* Rb2HfTe3 in C2/c: r2SCAN+rVV10 total magnetic moment per atom 0.00 Bohr magnetons per atom
* ScNiAs in F-43m, elements: metals: DFT-r2SCAN (remark: another defect is cheaper) minimum swap energy ΔE$_{swap}$ over pairs of unlike atoms 7.21 eV
* Hf12Re5Os4Au5 in C2/m: DFT-r2SCAN total magnetic moment per atom 0.00 Bohr magnetons per atom
* monoclinic cadmium indium telluride (Cd$_{4}$In$_{2}$Te$_{7}$) in C2, No. 5: HSEsol enthalpy of formation -0.45 eV atom⁻¹
* trigonal Bi$_{2}$W$_{4}$SeS$_{7}$Cl$_{6}$ in P3, No. 143: DFT-HSE06 theoretical energy band gap 1.88 eV
* monoclinic strontium lead tantalum nitride (Sr$_{4}$PbTaN$_{3}$) in P2$_{1}$, No. 4: DFT-r2SCAN mass density 5.29 g/cm^3, energy above the convex hull of competing phases 86 meV/atom, atomization energy per atom 4.64 eV atom⁻¹
* monoclinic MoB$_{2}$O$_{6}$ in C2, No. 5: DFT-r2SCAN enthalpy of formation -2.27 eV atom⁻¹
* cubic Co$_{21}$Ge$_{2}$C$_{6}$ in Fm$\bar{3}$m, No. 225: DFT-PBEsol theoretical energy band gap 0.00 eV
* rhombohedral calcium magnesium telluride (Ca$_{4}$MgTe$_{5}$) in R$\bar{3}$m, No. 166, (01$\bar{1}$2) surface plane: r2SCAN+rVV10 E$_{surf}$ 0.62 J/m²
* monoclinic ordered Cd$_{1.5}$Zn$_{3.5}$Cl$_{8}$ in P2$_{1}$/m, No. 11: r2SCAN+rVV10 enthalpy of formation -1.28 eV atom⁻¹
* tetragonal lithium magnesium aluminum telluride (LiMg$_{2}$AlTe$_{4}$) in I$\bar{4}$2m, No. 121, Sb substituting for Te: r2SCAN+rVV10, against HSE06's band edges donor CTL below the CB minimum 2.61 eV, dopant acceptor level above the VBM 1.37 eV, distance of the deepest charge transition level from the closer band edge 1.37 eV
* triclinic AgAsSe$_{2}$ in P$\bar{1}$, No. 2: DFT-PBEsol mean atomic volume 23.8 A^3/atom; vs lab value: AgAsSe2 (R-3m): volume = 22.54 Å³/atom (diffraction)
* orthorhombic Sr$_{3}$B$_{2}$N$_{4}$ in Cmmm, No. 65: DFT-r2SCAN enthalpy of formation -1.27 eV atom⁻¹
* rhombohedral sodium bismuth telluride (NaBiTe$_{2}$) in R$\bar{3}$m, No. 166, (10$\bar{1}$7) surface plane: r2SCAN+rVV10 E$_{surf}$ 0.40 J/m²
* S in P3221: G₀W₀@r2SCAN theoretical E$_{g}$,dir − E$_{g}$ (G0W0+SOC) 0.17 eV
* Cs5Rb10Cu15SbO4(AsO4)9 in Cm: DFT-HSE06 theoretical fundamental gap including spin–orbit effects 3.24 eV
* L21 Ru$_{2}$VGe: DFT-r2SCAN bulk modulus 258 GPa
* monoclinic IrSi$_{3}$As$_{3}$ in Cm, No. 8, H interstitial: r2SCAN, against HSE06's band edges donor CTL below the CB minimum 0.51 eV, acceptor ionisation energy (E$_{A}$ − E$_{V}$) 1.03 eV, distance of the deepest charge transition level from the closer band edge 0.51 eV, formation energy of H_i⁺ at the VBM 0.84 eV
* Ag3Po2 in Pmma: DFT-r2SCAN shear modulus of elasticity 10 GPa, Young's modulus 28 GPa
* tetragonal Na$_{2}$Y$_{2}$Hg$_{3}$ intermetallic in P4mm, No. 99: r2SCAN+rVV10 bulk modulus 26 GPa
* rhombohedral Zr$_{8}$ON$_{10}$(0001) slab in R$\bar{3}$m, No. 166: DFT-r2SCAN E$_{surf}$ 0.97 J/m²
* tetragonal ThScBi intermetallic in I4/mmm, No. 139: r2SCAN+rVV10 shear modulus of elasticity 33 GPa, Young's modulus 86 GPa
* tetragonal silver bifluoride(101) slab in P4/mbm, No. 127: DFT-r2SCAN E$_{surf}$ 0.32 J/m²
* trigonal manganese(II) chloride in P$\bar{3}$m1, No. 164: r2SCAN+rVV10 total magnetic moment per atom 0.00 Bohr magnetons per atom
* Ti(CN2)2 in Pbcn, (010) surface: r2SCAN+rVV10 E$_{surf}$ 0.52 J/m²
* Sc5Hf4N6 in R-3m: DFT-r2SCAN mass density 8.31 g/cm^3, energy above the convex hull of competing phases 31 meV/atom, atomization energy per atom 6.68 eV atom⁻¹, DOS at E$_{F}$ 0.15 per eV per atom
* K14Zn3As6O in R-3: DFT-HSE06 theoretical E$_{g}$^dir 1.31 eV
* tetragonal ZrZnAl$_{2}$ intermetallic in P4/mmm, No. 123, (111) surface plane: RPBE DFT-RPBE adsorption energy E$_{ads}$ of Cl -1.39 eV, RPBE E$_{ad}$(OH) -1.10 eV, E$_{ads}$(Cl) − E$_{ads}$(OH) (RPBE) -0.29 eV
* cubic rubidium hexaiodoplatinate in Fm$\bar{3}$m, No. 225: vdW-DF-cx mass density 5.41 g/cm^3, energy above the convex hull of competing phases -48 meV/atom
* orthorhombic lanthanum bismuth telluride (La$_{4}$Bi$_{3}$Te) in Cmmm, No. 65: r2SCAN+rVV10 total magnetic moment per atom 0.00 Bohr magnetons per atom
* PdHfF8 in C2/c: r2SCAN+rVV10 enthalpy of formation -2.66 eV atom⁻¹
* triclinic bismuth zirconium oxide (Bi$_{2}$Zr$_{5}$O$_{13}$) in P$\bar{1}$, No. 2: DFT-HSE06 theoretical energy band gap 4.40 eV